First-principles data

orthorhombic In4PAsSb2 (Amm2) by HISS → cell volume per atom 30.3 Å3/atom
cubic NbMnFeSn (F-43m) by optPBE-vdW → lowest zone-center optical phonon frequency (negative if imaginary) 170.5 cm⁻¹
rhombohedral AlFBrI (R3m), on the lattice of ScFBrI by BEEF-vdW (remark: without LO-TO splitting) → highest Γ-point phonon frequency 342 cm⁻¹
PtPdAgGa (P4mm) by MS-PBEl → cell volume per atom 15.1 Å3/atom
2H-MoTe2, -0.5% uniaxial strain along [1-100] by LDA → cell volume per atom 24.0 Å3/atom; vs lab value: unstrained MoTe2 (P63/mmc): volume 24.96 Å³/atom (diffraction)
TiRh3 (Pm-3m), -1.5% uniaxial strain along [111] by HSE06 → cell volume per atom 13.6 Å3/atom; vs lab value: unstrained TiRh3 (Pm-3m): volume 13.96 Å³/atom (diffraction)
tetragonal AgCuGa2Se4 (I-42m), on the lattice of AgCuAl2Se4 by r2SCAN → lowest zone-center optical phonon frequency (negative if imaginary) 45.81 cm⁻¹
cubic ScAgZnAl (F-43m) by HSE06 (remark: without LO-TO splitting) → highest Γ-point phonon frequency 237 cm⁻¹
Na2TeO4 (I-42m) by LDA → static dielectric constant κ 4.4
tetragonal Ba3Sc2Cu2O5S2 (I4/mmm) by MACE-MPA-0 (machine-learned potential) (remark: without LO-TO splitting) → highest Γ-point phonon frequency 695 cm⁻¹
hexagonal CaAlBiO (P63mc) by N12-SX → calculated VBM–CBM gap 1.60 eV
trigonal AlAsSiS (P3m1) by rev-vdW-DF2 → cell volume per atom 22.8 Å3/atom
ReMo2S3Se2Te (Cm) by LDA → cell volume per atom 18.9 Å3/atom
Hf2TiAl (P4/mmm) by HISS → DOS near EF (about ±0.2 eV) 0.589 states/eV per atom, average band velocity magnitude at EF 3.896 10⁵ m/s
cubic Sc4Au4SnGe3 (P-43m) by r2SCAN → crystallographic density Dx 8.681 g/cc, average nearest-neighbour interatomic distance 2.710 Å, unit cell dimension a 6.295 Å, average distance between Sn and its 4 nearest neighbours 2.773 Å, average distance between Ge and its 4 nearest neighbours 2.710 Å
hexagonal Hf2GaP (P63/mmc) by r2SCAN → lowest zone-center optical phonon frequency (negative if imaginary) 63.26 cm⁻¹
cubic TiCo2In (Fm-3m) by r2SCAN (remark: doubtful) → magnetic moment per atom 0.29 Bohr magnetons per atom
tetragonal YHfNb2Ge2 (P4mm) by PET-MAD-S 1.6 (machine-learned potential) → cell volume per atom 19.8 Å3/atom
In4AlAs3Sb2 (R3m), -0.75% biaxial strain in the (0001) plane by HSE06 → DOS near EF (about ±0.2 eV) 0.023 states/eV per atom, strain energy 1.190 meV per atom, average of the two in-plane principal stresses (tension taken as positive) -0.856 GPa
orthorhombic In5AsP2SO2 (Pmm2) by r2SCAN → formation energy from the elements -0.67 eV atom⁻¹
tetragonal BeNaAgSiSe4 (I-4) by RS-DDH → calculated VBM–CBM gap 2.77 eV
orthorhombic GeO (Imm2), at 4 GPa by rVV10 → calculated VBM–CBM gap 1.55 eV
triclinic Hf2Ti2Se3S5 (P1) by r²SCAN+rVV10 → directionally averaged hole effective mass (harmonic mean) 0.259 mₑ, ω_max(Γ) of the simulation cell 336.5 cm⁻¹, energy relative to the composition-weighted average of HfTiS4 and HfTiSe4 in their C2/c forms 0.915 meV per atom
tetragonal Lu4Si3GeS4 (I-42m) by MACE-MPA-0 (machine-learned potential) → transverse wave speed cT in a polycrystalline solid 2.980 km s⁻¹, Debye temperature derived from elastic moduli 370.7 K
monoclinic Sr2MgIn3 (Cm) by r2SCAN → cell volume per atom 30.1 Å3/atom
Zr2SiGeO8 (I-4m2), +2% biaxial strain in the (110) plane by r2SCAN → strain energy 8.628 meV per atom, average of the two in-plane principal stresses (tension taken as positive) 5.991 GPa
chalcopyrite AgGaTe2, -1.5% biaxial strain in the (110) plane by PBEsol → strain energy 3.423 meV per atom, average of the two in-plane principal stresses (tension taken as positive) -1.228 GPa
tetragonal Rb2CdF4 (I4/mmm), -0.8% biaxial strain in the (001) plane by r2SCAN (remark: without LO-TO splitting) → highest Γ-point phonon frequency 452 cm⁻¹
orthorhombic SrPbHf2O6 (Imm2) by PBEsol → directionally averaged hole effective mass (harmonic mean) 1.795 mₑ, GH 80.59 GPa, E_VRH 208.0 GPa, Poisson's ratio (Hill) 0.290, aggregate compressional wave velocity VP 5.473 km s⁻¹
monoclinic NbMoSi4 (C2/m), at 6 GPa by r2SCAN → DOS near EF (about ±0.2 eV) 0.259 states/eV per atom
tetragonal YTi5Al4 (P4/mmm) by HSE06 → formation energy from the elements -0.24 eV atom⁻¹
rhombohedral Ge2Sn3 (R3m), +3% biaxial strain in the (0001) plane by r²SCAN+rVV10 → calculated VBM–CBM gap 0.00 eV